{"compound": "hcp tin", "system": "under an applied pressure of 4.5 GPa", "method": "SevenNet-0 (machine-learned potential)", "atomic volume [Å3/atom]": 25.7, "experiment": "Sn (I41/amd) at ambient pressure: volume 27.05 Å³/atom (diffraction)"}
{"compound": "In2Si2O7", "space_group": "C2/m", "system": "+1.5% biaxial strain in the (100) plane", "method": "PBE", "maximum first-shell In–neighbour separation r_max [angstrom]": 2.285, "relative change in the (100) interplanar spacing [%]": -1.295}